Calculations on triclinic Ca5Ge3O11 [P-1, #2] with r²SCAN+rVV10 yield a volume per atom of 13.4 Å^3/atom. In experiments on it, the volume is 13.60 Å³/atom (diffraction).
Calculations on monoclinic Co3PdTe8 [C2/m, #12] with r²SCAN+rVV10 yield a volume per atom of 23.1 Å^3/atom.
Calculations on PrRhGe [Pnma] with DFT-r2SCAN yield a volume per atom of 20.3 Å^3/atom.
Calculations on Ce4Te3S4 [C2] with r²SCAN+rVV10 yield a volume per atom of 26.6 Å^3/atom.
With r²SCAN+rVV10, we obtain for rhombohedral ScAsO3 [R3m, #160] a volume per atom of 14.3 Å^3/atom.
Calculations on tetragonal Ba2Sr2Bi2S [I4/mmm, #139] with r²SCAN+rVV10 yield a volume per atom of 39.8 Å^3/atom.
With r²SCAN+rVV10, we obtain for PbSc3Te2 [Immm] a volume per atom of 25.6 Å^3/atom.
With DFT-r2SCAN, we obtain for triclinic Ag8Hg3Ge4WO16 [P1, #1] a volume per atom of 15.1 Å^3/atom.
With DFT-r2SCAN, we obtain for cubic TiMoRe2 [Fm-3m, #225] a volume per atom of 15.1 Å^3/atom.
With DFT-HSE06, we obtain for BiTa3Nb8O28F4 [Cmmm] a volume per atom of 12.1 Å^3/atom.
With r²SCAN+U, we obtain for orthorhombic V3BO6 [Pnma, #62] a volume per atom of 9.7 Å^3/atom.
With DFT-r2SCAN, we obtain for tetragonal Y2Zn7Al [P4mm, #99] a volume per atom of 17.9 Å^3/atom.